When Ga2SeS [P63mc] is calculated with PBE+D3(BJ), the electron band mass is 0.16 m0.
We ran PET-MAD-S 1.6 (machine-learned potential) on the cadmium zinc sulfide CdZn4S5 [R3m] (uniaxially strained by +1.5% along [0001]) and found that its cell volume per atom is 20.8 Å³ per atom.
We ran SevenNet-0 (machine-learned potential) on the scandium copper indium oxide ScCu2InO4 [P2/m] (-1% (001) biaxial strain) and found that its ΔE vs. the undeformed cell is 1.679 meV atom⁻¹ and its average in-plane stress (σxx + σyy)/2 (tensile > 0) is -1.979 GPa.
When GeN8Si5 [I-4] (-2% (110) biaxial strain) is calculated with GLLB-SC (remark: doubtful), the hole conductivity effective mass (directional harmonic mean) is 1.438 m0.
We ran PBEsol on zinc-blende ZnS [F-43m] and found that its cell volume per atom is 19.2 Å³ per atom. In experiments on it, the volume is 19.84 Å³/atom (diffraction).
When magnesium tin nitride [R3m] (+3% biaxial strain in (11-20), no Poisson relaxation) is calculated with PET-MAD-S 1.6 (machine-learned potential), the ΔE vs. the undeformed cell is 22.04 meV atom⁻¹ and the average in-plane stress (σxx + σyy)/2 (tensile > 0) is 7.875 GPa.
We ran rSCAN on intermetallic CuAl3 [R-3m] and found that its density of states within about 0.2 eV of the Fermi energy is 0.392 states/eV per atom.
When a 2D form of Mo2SSe3 (in-plane εxx = εyy = -0.75%) is calculated with PBE0@PBE (remark: doubtful), the electron affinity (EA) is 3.37 eV.
When LaB2 [P6/mmm] (-1.5% biaxial strain in the (11-20) plane) is calculated with PBE (remark: doubtful), the ΔE vs. the undeformed cell is 5.198 meV atom⁻¹.
When the aluminum gallium nitride AlGaN2 [P3m1] is calculated with GW (G0W0 from PBE), the theoretical minimum vertical band gap is 3.835 eV.
When LiOSbTe [R3m] is calculated with PBEsol, the theoretical bandgap energy is 0.57 eV.
We ran PBEsol on Si4C3Ge [P63mc] (-4.5% uniaxial strain along [0001]) and found that its cell parameter a is 6.605 Å, its lattice parameter c is 5.147 Å, its volumetric mass density is 3.775 g/cc, its mean nearest-neighbour distance is 1.938 Å, its shortest Si nearest-neighbour distance is 1.876 Å and its maximum first-shell Si–neighbour separation r_max is 2.009 Å.
We ran r²SCAN+D3(BJ) on the hafnium zirconium tantalum selenide Hf2ZrTaSe8 [P2/m] (uniaxially strained by -1% along [010]) (remark: doubtful) and found that its density of states within about 0.4 eV of the Fermi energy is 0.237 states/eV per atom.
We ran PBE+D3(BJ) on the tungsten niobium sulfide WNbS4 [P-6m2] and found that its density of states within about 0.2 eV of the Fermi energy is 0.423 states/eV per atom.
When intermetallic W3Mo5 [C2] (-1.2% (001) biaxial strain) is calculated with EAM (force field), the ΔE vs. the undeformed cell is 7.179 meV atom⁻¹ and the average in-plane stress (σxx + σyy)/2 (tensile > 0) is -6.142 GPa.
When the hafnium molybdenum silicide HfMoSi [Pnma] is calculated with PBEsol, the cell volume per atom is 16.2 Å³ per atom.
When a sheet of TiSTe (+2% biaxial strain in its plane) is calculated with PBEsol, the ΔE vs. the undeformed cell is 6.006 meV atom⁻¹ and the mean in-plane stress (σxx + σyy)/2 (negative in compression) is 1.325 N/m.
When intermetallic Mn2FeNi3 [Pmmm] is calculated with MEAM (force field) (remark: doubtful: it relaxed to a cell whose proportions differ from the given one's by over 8%), the cell volume per atom is 11.6 Å³ per atom.
We ran PBE on a sheet of V2O5 and found that its electron affinity (EA) is 6.72 eV.
We ran PBE on baddeleyite-type NNbO (uniaxially strained by +3% along [001]) and found that its cell volume per atom is 11.0 Å³ per atom. In the lab, unstrained NNbO (P21/c) shows a volume of 10.65 Å³/atom (diffraction).
When the lanthanum cadmium indium carbide La6CdInC2 [P4/mmm] (+1.6% (110) biaxial strain) is calculated with PBEsol, the density of states within about 0.2 eV of the Fermi energy is 1.010 states/eV per atom, the ΔE vs. the undeformed cell is 4.424 meV atom⁻¹ and the average in-plane stress (σxx + σyy)/2 (tensile > 0) is 1.626 GPa.
When GeIn2S2Te2 [Imm2] (keeping the GeBi2S2Te2 lattice) is calculated with PBE, the mean nearest-neighbour distance is 2.610 Å and the mean first-shell distance at the In site is 2.960 Å.
When a 2D form of manganese titanium chloride MnTiCl6 is calculated with PBEsol, the valence band maximum below the vacuum level is 6.18 eV.
When RuCo [R-3m] is calculated with PBEsol (remark: not the ground state), the cell volume per atom is 11.8 Å³ per atom.